When PbSnS₂ [Pmc2₁] is calculated with optB86b-vdW, the mean atomic volume is 25.2 Å^3/atom. When stannic oxide [P-3m1] is calculated with r2SCAN meta-GGA, the net spin moment is 0.00 μB/atom. When the (001) surface plane of ditungsten boride [I4/mcm] is calculated with r2SCAN meta-GGA, the specific surface energy is 3.19 J m⁻². We ran r2SCAN+U on rubidium iron molybdate [P-3m1] (remark: the magnetic order is undecided) and found that its highest magnetic moment on any atom is 4.05 Bohr magnetons, its saturation magnetization is 0.00 T and its energy advantage of parallel spin alignment over the best alternative arrangement is 0.0 meV per magnetic atom. As measured, RbFeMo2O8 (P-3) has an ordered moment of 3.9 μB (for Fe, 2 K, neutron diffraction). When wurtzite magnesium sulphide [P6₃mc] is calculated with r2SCAN+rVV10, the EST (hole) is 0.32 eV and the hole polaron level depth (ε_pol − E_VBM) is 1.77 eV. When Li24CuNb7O28 [P1] is calculated with r2SCAN meta-GGA, the ρ_calc is 3.71 g cm⁻³, the ΔE vs. competing phases is 109 meV per atom and the cohesion energy is 5.16 eV per atom. When Tb₂PtAl₄Si₂ [I4/mmm] is calculated with r2SCAN meta-GGA, the mean atomic volume is 18.9 Å^3/atom. We ran r2SCAN meta-GGA on GdBiS₃ [R3c] and found that its mean atomic volume is 26.9 Å^3/atom. When Ni on Ag's site in Ag2HgGeSeS3 [Cm] is calculated with the study of a defect (r2SCAN, along one configuration coordinate), the FWHM of the defect emission band at room temperature is 0.24 eV and the Huang-Rhys factor of the defect is 9.1. When BiSc₃S₆ [P2₁/m] is calculated with a fit to the RPA's screening (on r2SCAN's bands), the inverse screening radius is 1.29 Å⁻¹. We ran r2SCAN+rVV10 on Pb₄(CO₃)Cl₆·H₂O [P2₁/m] and found that its formation energy from the elements is -1.42 eV per atom. We ran r2SCAN+rVV10 on LaGa₆ [P4/nbm] and found that its ρ_calc is 6.60 g cm⁻³, its ΔE vs. competing phases is 14 meV per atom, its cohesion energy is 3.62 eV per atom and its electronic density of states at the Fermi level N(EF) is 0.16 per eV per atom. When Y₄Te₃Se₄ [C2/m] is calculated with r2SCAN+rVV10, the ρ_calc is 5.38 g cm⁻³, the ΔE vs. competing phases is 11 meV per atom and the cohesion energy is 5.08 eV per atom. We ran r2SCAN meta-GGA on SrCa₂Ag [Cmcm] and found that its ρ_calc is 3.09 g cm⁻³, its ΔE vs. competing phases is 14 meV per atom, its cohesion energy is 2.37 eV per atom and its electronic density of states at the Fermi level N(EF) is 0.88 per eV per atom. When Bi4InSe7 [P3m1] is calculated with r2SCAN+rVV10, the bulk elastic modulus is 33 GPa. When Li₂BaMg₃ [P6/mmm] is calculated with r2SCAN+rVV10, the equilibrium crystal shape (ECS) elongation is 1.02, the Wulff shape flatness is 1, the area fraction of the dominant facet family in the Wulff shape is 27 %, the area-weighted mean surface energy from the Wulff construction is 0.62 J m⁻², the 5 nm particle formation energy is 0.102 eV per atom and the equilibrium morphology sphericity is 0.97. We ran r2SCAN meta-GGA on LuCu4Al8 [I4/mmm] and found that its bulk elastic modulus is 116 GPa. We ran HSE06, of the electrons alone, at long wavelengths on thortveitite-type cadmium pyrovanadate and found that its refractive index anisotropy (Δn) is 0.028 and its index of refraction (n) is 1.969. When CuAlP₂S₆ [R3] is calculated with the study of doping limits (r2SCAN+rVV10, against HSE06's band edges), the n-type doping limit (E_CBM − EF) is 1.90 eV and the p-type Fermi-level pinning energy above the valence-band maximum is 1.06 eV. When ScSe₂S [P2₁/m] is calculated with r2SCAN+rVV10, the ρ_calc is 4.40 g cm⁻³, the ΔE vs. competing phases is 155 meV per atom, the cohesion energy is 4.35 eV per atom and the electronic density of states at the Fermi level N(EF) is 0.42 per eV per atom. When β-NaVO3 [Pnma] is calculated with r2SCAN meta-GGA, the formation energy from the elements is -2.51 eV per atom. Experimentally, NaVO3 (C2/c) has a formation enthalpy of -1151 kJ/mol (298 K). When the (001) surface of Pd4GeSb [Pnma] is calculated with RPBE, the electron work function is 4.46 eV. We ran r2SCAN+rVV10 on the (112) surface plane of Ba₂MgAl₇ [P-4m2] and found that its specific surface energy is 0.94 J m⁻². When Na₂AgF₄ [P2₁/c] is calculated with HSE06 hybrid DFT, the calculated minimum direct band gap is 3.14 eV. When Ni₅Si₂ [P4/mmm] is calculated with r2SCAN meta-GGA, the formation energy from the elements is -0.43 eV per atom. Experiment gives Ni5Si2 (P321) a formation enthalpy of -72 kcal/mol (298 K). We ran r2SCAN meta-GGA on the (0001) surface plane of ScInSe₂ [R-3m] and found that its ionization potential is 4.53 eV. We ran r2SCAN meta-GGA on the (100) surface of Li3Pd [Fm-3m] and found that its specific surface energy is 0.71 J m⁻². When BaCo₂In₉ [P6/mmm] is calculated with r2SCAN+rVV10, the proportion of the equilibrium crystal habit covered by {0001} faces is 3.4 %. We ran HSE06 hybrid DFT on BiAl₂Se₄ [P4/nnc] and found that its calculated minimum direct band gap is 3.05 eV and its calculated Eg (with SOC) is 2.09 eV. When Mg₂NbN₃ [C2/c] is calculated with r2SCAN+rVV10, the shear modulus is 76 GPa and the elastic modulus (E) is 196 GPa. We ran HSE06+D3 on Li₂BaGeO₄ [I-42m] and found that its formation energy from the elements is -2.36 eV per atom. When MgAlBO4 [Pnma] is calculated with r2SCAN meta-GGA, the formation energy from the elements is -3.03 eV per atom.